| Crystal | Space group | Case | Functional | Remark | Result | measured |
|---|---|---|---|---|---|---|
| GeSi₂O₆ | C222, orthorhombic | at 6 GPa | DFT (PBE) | - | atomic volume 14.4 Å^3/atom | - |
| delta-MoN | P63mc | +1.6% biaxial strain in the (0001) plane | PET-OMat-S (machine-learned potential) | - | E_strain 8.141 meV atom⁻¹; avg. in-plane stress (+ = tension) 7.881 GPa | - |
| TaVO₅ | Pmn2₁, orthorhombic | - | MACE-MPA-0 (machine-learned potential) | - | atomic volume 13.4 Å^3/atom | TaVO5 (Pnma): volume 16.19 Å³/atom (diffraction) |
| V₄GaO₈ | F4̄3m, cubic | - | r2SCAN meta-GGA | - | mass per unit volume 5.096 g/cc; mean NN distance 1.889 Å; lattice parameter a 8.058 Å; mean first-shell distance at the O site 1.971 Å | - |
| WZ InP | - | -1% uniaxial strain along [0001] | r2SCAN meta-GGA | - | atomic volume 25.6 Å^3/atom | unstrained InP (F-43m): volume 25.27 Å³/atom (diffraction) |
| HfZrNbN₃ | I4mm, tetragonal | +1% biaxial strain in the (001) plane | PET-MAD-S 1.6 (machine-learned potential) | - | atomic volume 11.8 Å^3/atom | - |
| HfTi₃Si₄ | Pm, monoclinic | -3% biaxial strain in the (001) plane | PET-MAD-S 1.6 (machine-learned potential) | - | atomic volume 14.8 Å^3/atom | - |
| IrCu₅ | R3̄m, rhombohedral | at 1.5 GPa | DFT (PBEsol) | - | calculated band gap E_g 0.00 eV | - |
| AgBiPCl | - | sheet | r2SCAN meta-GGA | without LO-TO splitting | ω_max(Γ) 304 cm-1 | - |
| BaPbZr₂O₆ | P4/mmm, tetragonal | -0.5% biaxial strain in the (001) plane | DFT-LDA | - | calculated band gap E_g 3.30 eV | - |
| Cd2SeTe | Ima2 | - | PET-MAD-S 1.6+D3(BJ) (machine-learned potential) | - | ΔE relative to the R3m configuration -2.530 meV atom⁻¹ | - |
| Mo2V2S7Te | P3m1 | +2% biaxial strain in the (0001) plane | PBE+D3(BJ) | - | atomic volume 18.1 Å^3/atom | - |